According to PET-MAD-S 1.6 (machine-learned potential), La3Sn [Pm-3m] has a bulk modulus of 44 GPa.

According to GGA-PBE, ordered Sn0.25Si0.75 [P-4m2] (same cell size and shape as GeSi3) has a bulk modulus of 116 GPa.

At the DFT-LDA level, Ni shows a bulk modulus of 256 GPa. As measured, it has a bulk modulus of 186 GPa (isothermal).

At the PET-OMat-S+D3(BJ) (machine-learned potential) level, BiSbTe3 [Cm] shows a bulk modulus of 34 GPa.

At the r²SCAN+rVV10 level, MoRu3 [Pm-3m] shows a bulk modulus of 327 GPa.

According to PET-OMat-S (machine-learned potential), MgAl3B8 [Fmmm] has a bulk modulus of 182 GPa.

According to GGA-PBE, CdHgTe2 [P-4m2] has a bulk modulus of 34 GPa.

At the CHGNet 0.3.0 (machine-learned potential) level, Cr3NiO6 [R3] (remark: not the ground state) shows a bulk modulus of 137 GPa.

At the GGA-PBE level, FeCo [Pm-3m] (same cell size and shape as BeCo) shows a bulk modulus of 526 GPa. Experimentally, unstrained FeCo (alloy, Im-3m) has a bulk modulus of 188 GPa (300 K, from dynamic elastic moduli).

According to GGA-PBEsol, Ga3YN4 [P-43m] (on the lattice of Ga3InN4) has a bulk modulus of 189 GPa.

According to PET-OMAD-S (machine-learned potential), Cu2NI [C2] has a bulk modulus of 76 GPa.

According to r2SCAN meta-GGA, Au has a bulk modulus of 154 GPa. When it is measured, the bulk modulus is 173.2 GPa (300 K).

According to SevenNet-0 (machine-learned potential), Eu2OSe [R-3m] has a bulk modulus of 63 GPa.

At the GGA-PBE level, Al3BAs4 [P-43m] shows a bulk modulus of 77 GPa.

At the MACE-MPA-0 (machine-learned potential) level, Ta3Nb4C7 [C2/m] shows a bulk modulus of 353 GPa.

At the SevenNet-0 (machine-learned potential) level, PtIr2CoSi4 [Pm] shows a bulk modulus of 171 GPa.